Simulation summary

compound  space group  theory  remark  calculated bandgap [eV]  measured
ordered Mg0.75Zn0.25Se  Pmn21, orthorhombic  G0W0 with spin-orbit coupling  -  4.07  -
YFe4Ge2 (yttrium iron germanide)  Pnnm, orthorhombic  r²SCAN  -  0.00  -
Sn8Fe7NiCu16Se32  Cm, monoclinic  HSE  -  1.01  -
K2NaInSb2 (potassium sodium indium antimonide)  Cmce, orthorhombic  HSE  -  1.19  -
BePbP2 (beryllium lead phosphide)  I-42d, tetragonal  HSE  -  0.73  -
Rb2Pb2Te3  Pnma  HSE  -  1.57  -
MgAg2GeO4  Pc, monoclinic  HSE  -  2.15  -
Mn3TeO6  R-3  HSE  -  2.69  optical gap = 2.6 eV (from a plot for an indirect gap, at room temperature, by diffuse reflectance, on a powder)
Ag7CuP8O28  C2, monoclinic  HSE  -  1.99  -
CaCd2Sb2 (calcium cadmium antimonide)  P-3m1, trigonal  HSE  -  0.73  -
BaCo2B2 (barium cobalt boride)  I4/mmm, tetragonal  HSE  -  0.00  -
Ca2YW2O12As  I41/a, tetragonal  HSE  -  5.54  -
MoTe7S8O32  P1, triclinic  HSE  -  2.43  -
intermetallic Mg2Pd5Sn  Pbam, orthorhombic  r²SCAN  -  0.00  -
K2CuVSe4 (potassium copper vanadium selenide)  Fddd, orthorhombic  DD-r2SCANH with spin-orbit coupling  -  2.35  -
Ti2GeO6  Ibam  HSE  -  5.62  -
MgZr2O5  Cmcm  HSE  -  6.03  -
Ba2ZnSb2 (barium zinc antimonide)  Ibam, orthorhombic  HSE  -  0.82  -
Ba24HoSc23O60 (barium holmium scandium oxide)  Pm, monoclinic  HSE  4f levels left out  4.17  -
Ba2ZrO4  Pbam  DD-r2SCANH with spin-orbit coupling  -  5.42  -
Ca2PbI6 (calcium lead iodide)  R-3m, rhombohedral  r2SCAN+rVV10  -  2.94  -
NiTiF6 (nickel titanium fluoride)  R-3, rhombohedral  HSE  -  4.99  -
Ba2HgO3 (barium mercury oxide)  R-3m, rhombohedral  HSE  -  3.52  -
π-gadolinium borate  C2/c, monoclinic  HSE  -  6.99  -